{"formula": "Ga₃PO₇", "sg": "R3m", "xc": "PBE", "calculated energy gap [eV]": 3.75}
{"formula": "TeO3", "sg": "C2/m", "xc": "PBE+D3(BJ)", "εs": 7.3}
{"formula": "CSi₃", "sg": "P3m1", "xc": "r2SCAN", "D(E) averaged from about 0.2 eV below to about 0.2 eV above EF [states/eV per atom]": 0.148}
{"formula": "ordered Ge₀.₅Si₀.₅O₂ (010)", "sg": "Cmmm", "case": "6.1 Å thick", "xc": "PBEsol+D3(BJ)", "remark": "doubtful: it includes the strain energy of another functional's geometry", "E_surf [J/m2]": 1.36}
{"formula": "TiP-type ZrAs", "sg": "P63/mmc", "case": "(11-20) surface, 3.8 Å film", "xc": "PBEsol", "E_surf [J/m2]": 1.29}
{"formula": "ordered Hf₀.₅Zr₀.₅O₂ (110)", "sg": "I4₁/a", "case": "3.6 Å thick", "xc": "vdW-DF-C09", "remark": "doubtful: it includes the strain energy of another functional's geometry", "E_surf [J/m2]": 1.29}
{"formula": "AuBe5-type Ni₅Zr", "sg": "F-43m", "case": "vanadium-for-Zr substitution, substituted fraction x = 1/4", "xc": "PBE", "remark": "doubtful", "D(E) averaged from about 0.4 eV below to about 0.4 eV above EF [states/eV per atom]": 1.157, "total spin moment ms of the cell [μ_B]": 0.098}
{"formula": "Ge₂Si", "sg": "Pmn2₁", "xc": "PET-OMAD-S+D3(BJ) (machine-learned potential)", "formation energy per atom [eV/atom]": 0.01}
{"formula": "GeSi₅ (100)", "sg": "Imm2", "case": "7.8-Å-thick slab passivated with hydrogen", "xc": "LDA", "E_vac − E_VBM [eV]": 4.82}
{"formula": "TiWPd2Si4", "sg": "P4/mmm", "case": "neutral W vacancy, 32-atom cell", "xc": "PBEsol", "D(E) averaged from about 0.4 eV below to about 0.4 eV above EF [states/eV per atom]": 0.469}
{"formula": "CuAuLi₄Sb₂ (11-20)", "sg": "R3m", "case": "9.0 Å thick", "xc": "PBEsol", "avg. NN distance rNN [Å]": 2.619, "slab thickness d between the centres of the outermost atoms [Å]": 7.682, "minimum nearest-neighbour distance [Å]": 2.536}
{"formula": "ordered Zr₀.₅Ti₀.₅N (110)", "sg": "P4/mmm", "case": "8.9 Å thick", "xc": "PBE", "avg. NN distance rNN [Å]": 2.129, "slab thickness d between the centres of the outermost atoms [Å]": 6.833, "minimum nearest-neighbour distance [Å]": 2.009}
{"formula": "Na₆SbBi", "sg": "P-6m2", "xc": "PET-MAD-S 1.6+D3(BJ) (machine-learned potential)", "V/N [Å^3/atom]": 28.9}
{"formula": "Al6P4SbAs", "sg": "Cm", "xc": "PBEsol", "remark": "doubtful", "hole effective mass mh* harmonically averaged over directions [mₑ]": 0.460}
{"formula": "ordered W₀.₅Mo₀.₅S₂", "sg": "Pm", "experiment": "W0.5Mo0.5S2 (alloy, P63/mmc): band gap 1.4 eV (photoluminescence at ambient conditions)", "xc": "HSE06@PBE", "calculated energy gap [eV]": 1.34}
{"formula": "AlGa₅P₆", "sg": "P3m1", "case": "neutral Ga on the P site (site 2 of 6), calculated in a cell of 36 atoms", "xc": "PBE+D3(BJ)", "remark": "doubtful", "total spin moment ms of the cell [μ_B]": 0.115, "max. atomic spin moment ms [μ_B]": 0.025}